Calculated properties

formula; space group; case; method; remark; result; measured
Pb2Sb2Te5; P-3m1; -; r2SCAN+rVV10; -; calculated band gap 0.54 eV; -
CaLa2TiO6(111); P21/c; -; r2SCAN meta-GGA; -; surface energy 0.97 J/m2; -
CdC2Se2O6F6; R-3; -; HSE06+D3; -; formation energy -1.12 eV/atom; -
Ta2N; P-3m1; -; r2SCAN meta-GGA; -; volume 13.3 Å³/atom; -
Lu2Ge2O7; C2/m; interstitial Fe; r2SCAN meta-GGA; -; "volume that one added Fe atom takes up 9.1 Å³; change of the cell's net moment with one Fe atom added 4 μB"; -
LaRh3Cu2; P6/mmm; -; r2SCAN+rVV10; the magnetic order is undecided; net magnetic moment 0.00 μB/atom; -
Zr4BN2; Cmcm; -; r2SCAN meta-GGA; -; adsorption energy of H by r2SCAN -1.44 eV; -
La2SbI2; P-3m1; -; vdW-DF3-opt2; -; volume 38.5 Å³/atom; -
Cs6OBr4(11-20); R-3c; -; r2SCAN+rVV10; -; ionization energy 3.45 eV; -
gadolinium pyrosilicate(10-1); P21/c; -; r2SCAN meta-GGA; -; "adsorption energy of H2O on a metal or metalloid ion -1.15 eV; adsorption energy of NH3 on a metal or metalloid ion -1.22 eV; adsorption energy of H2O on a metal or metalloid ion less that of NH3 0.06 eV"; -
Co2ZrSi; Fm-3m; -; r2SCAN meta-GGA; -; "density 7.44 g/cm³; energy above competing phases 93 meV/atom; cohesive energy 5.49 eV/atom; states at Fermi level 0.18 per eV per atom"; -
SrCa3Pt(001); Pbcm; -; r2SCAN meta-GGA; -; surface energy 0.46 J/m2; -
Ag3BiO3; I41; -; HSE06 hybrid DFT; -; "calculated least direct gap 2.66 eV; calculated band gap with spin-orbit coupling 2.54 eV"; -
Sc4S; R-3m; -; r2SCAN meta-GGA; -; calculated band gap 0.00 eV; -
Pb2PrSbO6; R-3; -; HSE06 hybrid DFT; -; volume 15.5 Å³/atom; -
ordered Cd0.2Zn0.8Se; I-4m2; -; HSE06 hybrid DFT; -; "calculated least direct gap 2.06 eV; calculated band gap with spin-orbit coupling 1.92 eV; density 5.26 g/cm³; energy above competing phases 8 meV/atom"; Cd0.2Zn0.8Se (alloy, zincblende, F-43m): band gap = 2.37 eV (film, 300 K, spectroscopic ellipsometry)
ScPtIn; P-62m; -; r2SCAN+rVV10; -; formation energy -1.02 eV/atom; -
ZnGaPS; P3m1; -; HSE06 hybrid DFT; -; calculated least direct gap 2.09 eV; -
PdCu6; R-3m; -; r2SCAN meta-GGA; -; "density 9.63 g/cm³; energy above competing phases 44 meV/atom; cohesive energy 3.93 eV/atom; states at Fermi level 0.29 per eV per atom"; -
LaBi17Sc6O36; P1; -; r2SCANh; -; formation energy -1.95 eV/atom; -
CrTe5; P2/m; -; r2SCAN meta-GGA; -; "barrier to sliding 2.38 meV/Å²; barrier to sliding, at the harder gap if there are two 4.13 meV/Å²"; -
FeB-type titanium monosilicide; Pnma; isolated Zn solute atom; r2SCAN meta-GGA; -; "heat of solution of Zn 0.54 eV; heat of solution of Zn at saturation 0.56 eV; change of volume by one atom of Zn 2.7 Å³"; -
Nd4Au5Zn3; Pm; neutral Zn vacancy, Zn-rich; r2SCAN meta-GGA; -; formation energy 1.10 eV; -
Nb5CuSn3(10-10); P63/mcm; -; r2SCAN meta-GGA; on (10−10), with the saddle 0.30 eV below the gas; barrier to splitting gaseous H2O in r2SCAN 0.00 eV; -